| Compound | Symmetry | System | Functional | Cell volume per atom [A^3/atom] | lab value |
|---|---|---|---|---|---|
| hexagonal Hf$_{2}$RuAl$_{3}$ | No. 194 | - | PET-OMat-S (machine-learned potential) | 16.8 | - |
| hexagonal TaSnSe$_{2}$ | No. 194 | - | DFT-PBEsol | 22.8 | - |
| cubic YPdAu$_{4}$ | No. 216 | - | SevenNet-l3i5 (machine-learned potential) | 19.8 | - |
| trigonal Ga$_{4}$AlBP$_{6}$ | No. 156 | - | GFN1-xTB (tight binding) | 20.6 | - |
| LaIn2O4 | Cmcm | - | DFT-PBEsol | 14.2 | - |
| cubic strontium titanate | - | +1.2% (111) biaxial strain | mBEEF | 12.2 | unstrained SrTiO3 (Pm-3m): volume = 11.85 Å³/atom (diffraction) |
| trigonal GaBP$_{2}$ | No. 156 | -1.6% (11$\bar{2}$0) biaxial strain | PET-MAD-S 1.6 (machine-learned potential) | 15.4 | - |
| VBr3 | C2/m | no spin | rVV10 | 25.7 | - |
| Nb4CoPt3Al4 | Pm | -0.8% uniaxial strain along [010] | DFT-r2SCAN | 15.4 | - |
| orthorhombic Mg$_{3}$Au$_{2}$Zn | No. 65 | under uniaxial strain of -2% in the [010] direction | DFT-r2SCAN | 17.2 | - |
| tetragonal calcium fluoride | No. 136 | - | DFT-PBEsol | 15.7 | CaF2 (Fm-3m): volume = 13.58 Å³/atom (diffraction) |
| Ti2Nb2WRu3 | P4mm | P4mm order with 33% unlike pairs | MACE-MPA-0 (machine-learned potential) | 15.6 | - |